Computed values

According to PET-OMat-S (machine-learned potential), Hᵢ× in orthorhombic Sr₅Tl₃ in Fmmm (32-site supercell, μ_Sr at the Sr-rich limit) has an E_form of -0.7 eV.

At the SCAN+rVV10 level, Re substituting for Hg in zinc-blende HgSe in F-43m (1 in 16) (remark: doubtful: the moment doesn't fit the electron count, so bands are partly filled on this k-mesh) shows a net magnetic moment of the simulation cell (spin only) of 0.745 μ_B and a largest on-site spin moment of 0.222 μ_B.

According to DFT-PBEsol, a film, in (010) orientation, of Mg₅Rh₆Bi (parent-cubic {110} orientation, thickness of about 13 Å, with replacement of the outermost magnesium by cadmium) has an average nearest-neighbor distance of 2.667 Å, a geometric thickness (center to center of the outermost atoms) of 11.70 Å and a substituent–host NN distance in the slab of 2.718 Å.

At the DFT (r2SCAN) level, Y(Pd)× (site 3 of 4) in tetragonal YTi₂Pd₉ in P4/mmm (24-atom supercell) shows a density of states within about 0.4 eV of the Fermi energy of 0.449 states/eV per atom.

At the HISS level, Va(Au)× in tetragonal Sr₂Pt₃AuSi₄ in P-4m2 (40-atom supercell) shows a density of states within about 0.4 eV of the Fermi energy of 0.344 states/eV per atom.

According to DFT (LDA), a (110)-oriented surface of tetragonal Ca₂Mg₃Y in P4/mmm (10.8 Å thin film) has a density of states within about 0.2 eV of the Fermi energy of 1.051 states/eV per atom.

At the DFT (r2SCAN) level, the (100) surface of Ti6CoCu in I4/mmm (8.4 Å film) shows a density of states within about 0.2 eV of the Fermi energy of 1.192 states/eV per atom.

According to DFT-PBEsol, a (101)-oriented surface of tetragonal Ca₅Zn₄Ga in P4/mmm (3.5 Å thin film) has a work function φ of 3.1 eV.

At the HISS level, a (010)-oriented surface of orthorhombic Ta₁₁W in Cmmm (20.8 Å thin film) shows a density of states within about 0.2 eV of the Fermi energy of 0.915 states/eV per atom.

At the SevenNet-0 (machine-learned potential) level, the (110) surface of LaYNi2Ge4 in Amm2 (4.4 Å film) shows a γ_surf of 1.0 J m-2.

At the DFT (r2SCAN) level, cubic BaB₆ in Pm-3m shows an a of 4.268 Å. When it is measured, a = 4.276 Å.

At the MS-PBEl level, tetragonal Y₅AgIn₄ in P4/mmm shows a density of states within about 0.2 eV of the Fermi energy of 0.662 states/eV per atom.

According to hybrid DFT (HSE06), orthorhombic ordered SrSe₀.₂₅Te₀.₇₅ in Cmmm (remark: doubtful) has a m_e* of 0.35 m₀.

At the r2SCAN+SOC level, Va(Bi)× (site 1 of 2) in tetragonal Sr₈PtBi₅ in I-4 (28-atom supercell, elemental reference states) (remark: doubtful: it includes the strain energy of another functional's geometry) shows an E_form of 1.9 eV.

According to SevenNet-0 (machine-learned potential), Mg5Pd4In4 in I4/m (remark: without LO-TO splitting) has a highest phonon wavenumber at q = 0 (without LO–TO splitting) of 240 cm-1.

At the DFT-PBEsol level, Bi substituting for Y (next to 1 C, 2 P and 3 S) in Y8CP3S4 in R-3m (1 in 16) shows a density of states within about 0.4 eV of the Fermi energy of 0.271 states/eV per atom.

At the hybrid DFT (HSE06) level, a film, in (110) orientation, of CaLaCuGa (≈10-Å-thick layer) shows a density of states within about 0.2 eV of the Fermi energy of 0.348 states/eV per atom.

At the OFR2 level, Nᵢ× in monoclinic RuPtO₄ in P2₁/c (24-atom supercell, elemental reference states) (remark: doubtful: it includes the strain energy of another functional's geometry) shows an E_form of 3.1 eV.

According to DFT (LDA), Va(N)× in rhombohedral Zr₃TaC₂N₂ in R-3m (32-atom supercell) has a density of states within about 0.4 eV of the Fermi energy of 0.298 states/eV per atom.

At the optB88-vdW level, Va(Pt)× (site 4 of 4) in tetragonal Sc₂Pt₉Zn in P4/mmm (24-atom supercell, elemental reference states) (remark: doubtful: it includes the strain energy of another functional's geometry) shows an E_form of 1.3 eV.

At the DFT-PBEsol level, a neutral Pt-on-Ru antisite in RuCo2PtAl4 in Cmmm (32-atom cell) shows a density of states within about 0.4 eV of the Fermi energy of 0.379 states/eV per atom, a spin polarization ratio near the Fermi energy of 7.73 %, a net magnetic moment of the simulation cell (spin only) of 2.383 μ_B and a largest on-site spin moment of 0.464 μ_B.

According to DFT (LDA), a (001)-oriented surface of monoclinic Y₃Ge₂Si₂ in C2/m (13.4 Å thin film) has a density of states within about 0.2 eV of the Fermi energy of 0.479 states/eV per atom.

At the DFT (r2SCAN) level, Si(P) (site 1 of 4) in rhombohedral ordered InP₀.₅As₀.₅ in R3m (1 of 12 replaced) shows a calculated widest DOS gap near the Fermi level E_F of 0.263 eV and a calculated ε(lowest unoccupied) − ε(highest occupied) of 0.000 eV.

According to hybrid DFT (HSE06), the (0001) surface of Fe4Co3 in R-3m (17.0 Å film) (remark: doubtful: it includes the strain energy of another functional's geometry) has a γ_surf of 2.4 J m-2.

According to DFT-PBEsol, a (100)-oriented surface of tetragonal TiVO₄ in I4₁md (9.7 Å thin film) has a density of states within about 0.2 eV of the Fermi energy of 0.268 states/eV per atom, a spin polarization ratio near the Fermi energy of 94.49 % and a largest on-site spin moment of 1.322 μ_B.

According to hybrid DFT (HSE06), a neutral Pd-on-P antisite in BaPdP in P213 (24-atom cell, from the pure elements) (remark: doubtful: it includes the strain energy of another functional's geometry) has an E_form of 1.7 eV.

At the optB86b-vdW level, a 2D slab of monoclinic HfSn₂S₄Se₂ in C2/m (1 monolayer) shows a m_e* of 0.59 m₀.

At the DFT (r2SCAN) level, the (100) surface of BaAu2InSn in I-4m2 (4.6 Å film) shows a calculated band-gap energy of 0.0 eV.

According to mBEEF, Sn(S)× (site 2 of 5) in monoclinic Hf₂Sn₂S₅Se₃ in Pm (24-atom supercell, elemental reference states) (remark: doubtful: it includes the strain energy of another functional's geometry) has an E_form of 4.3 eV.

According to DFT (r2SCAN), Va(Ge)× (site 1 of 3) in rhombohedral SnGe₃Si₁₀ in R3m (42-atom supercell, elemental reference states) has an E_form of 3.8 eV.

At the hybrid DFT (HSE06) level, trigonal Fe₂Si in P-3m1 shows a density of states within about 0.4 eV of the Fermi energy of 0.393 states/eV per atom, a spin polarization ratio near the Fermi energy of -28.79 % and a largest on-site spin moment of 3.001 μ_B.

At the hybrid DFT (HSE06) level, Ag(Zn) in LiNbO3-type ZnTiO₃ in R3c (7.14% Ag doping) shows a calculated widest DOS gap near the Fermi level E_F of 2.600 eV, a calculated ε(lowest unoccupied) − ε(highest occupied) of 1.228 eV, a net magnetic moment of the simulation cell (spin only) of 1 μ_B and a largest on-site spin moment of 0.480 μ_B. In the lab, undoped ZnTiO3 (R-3) shows a band gap of 3.06 eV.